Simulation summary

According to r2SCAN, Ta (space group Fm-3m) has a volume of 19 Å³/atom. Experimentally, Ta (P-421m) has a volume of 18.34 Å³/atom (diffraction). At the r2SCAN level, In2 Li2 S3 Se1 (space group C2, monoclinic) shows a volume of 24 Å³/atom. According to revPBE, ScInN2 (space group P3m1) has a volume of 16 Å³/atom. According to PBEsol, As1 In3 P1 Sb1 (space group Imm2, orthorhombic) has a volume of 29 Å³/atom. At the PBEsol level, Ag1 Nb2 Ru1 (space group P4/mmm, tetragonal) shows a volume of 16 Å³/atom. According to PBE, Co1 In2 La1 Ni8 (space group P4/mbm, tetragonal) has a volume of 14 Å³/atom. According to MACE-MPA-0 (machine-learned potential), C1 N1 V1 Zr1 (space group P4/mmm, tetragonal) has a volume of 11 Å³/atom. According to PBEsol, Ge2 N4 Si1 (space group Cc, monoclinic) (+1.2% (001) biaxial strain) has a volume of 11 Å³/atom. At the PBE level, Nb1 Ti3 (space group Imm2, orthorhombic) (-2% (100) biaxial strain) shows a volume of 17 Å³/atom. At the r2SCAN level, O9 Sn2 Sr3 Zr1 (space group P-3m1, trigonal) shows a volume of 14 Å³/atom. According to RPBE, FeSi-type RuSi (+0.75% (110) biaxial strain) has a volume of 14 Å³/atom. At the PET-MAD-S 1.6 (machine-learned potential) level, half-Heusler NiZnSb (+1% [111] uniaxial strain) shows a volume of 17 Å³/atom. According to PET-OMat-S (machine-learned potential), Nb1 W4 (space group Fmmm, orthorhombic) has a volume of 17 Å³/atom. According to rVV10, Ca2 O6 Ru1 Ti1 (space group P4/mmm, tetragonal) has a volume of 12 Å³/atom. According to PBE, In3B2PSb4 (space group R3m) has a volume of 27 Å³/atom. At the PBEsol level, Fe2 Pt1 Ru1 (space group P4/mmm, tetragonal) (under an applied pressure of 2 GPa) shows a volume of 13 Å³/atom. At the PBEsol level, ordered Mg0.4Zn0.6O (space group I-4m2, tetragonal) (-0.75% [001] uniaxial strain) shows a volume of 12 Å³/atom. At the optB86b-vdW level, Cr1 N1 (space group I4/mmm, tetragonal) shows a volume of 9 Å³/atom. As measured, Cr1 N1 (Fm-3m) has a volume of 8.92 Å³/atom (diffraction). According to PBEsol, ordered Ta0.5Nb0.5V2 (space group F-43m, cubic) has a volume of 15 Å³/atom. At the GFN1-xTB (tight binding) level, ordered Hf0.25Ti0.75O2 (space group C222, orthorhombic) (under an applied pressure of 4 GPa) shows a volume of 10 Å³/atom. According to SevenNet-l3i5+D3(BJ) (machine-learned potential), Mo1 S3 Se1 W1 (space group P3m1, trigonal) (-1.5% (0001) biaxial strain) has a volume of 18 Å³/atom. At the PBE level, FeSi-type CoSi shows a volume of 11 Å³/atom. According to PBE, Mg3Sn2O5 (space group I4/mmm) has a volume of 15 Å³/atom. At the MACE-MPA-0 (machine-learned potential) level, ordered Hf1.5Zr1.5C2 (space group P3m1, trigonal) shows a volume of 15 Å³/atom. At the PBEsol level, ordered In0.25Ga0.75P (space group P3m1, trigonal) shows a volume of 21 Å³/atom. At the PET-MAD-S 1.6 (machine-learned potential) level, cubic perovskite BaTiO3 (-1.5% (001) biaxial strain) shows a volume of 12 Å³/atom. As measured, unstrained BaTiO3 (Pm-3m) has a volume of 13.61 Å³/atom (diffraction). At the PBEsol level, Nb1 O8 Ti1 V2 (space group Immm, orthorhombic) shows a volume of 10 Å³/atom. At the PBE level, ordered Cd0.25Zn0.75O (space group P3m1, trigonal) shows a volume of 13 Å³/atom. At the PBE level, Zn2STe (space group R3m) shows a volume of 25 Å³/atom. At the PET-OMat-S (machine-learned potential) level, Ir1 Mo3 Pt2 Si3 (space group P3m1, trigonal) shows a volume of 17 Å³/atom. According to LDA, Al1 Ga2 In1 Sb4 (space group R3m, rhombohedral) (-3% [11-20] uniaxial strain) has a volume of 29 Å³/atom. At the rigid-ion Morse (force field) level, argutite (GeO2) (-2% (001) biaxial strain) shows a volume of 9 Å³/atom. In experiments on unstrained GeO2 (P42/mnm), the volume is 9.22 Å³/atom (diffraction).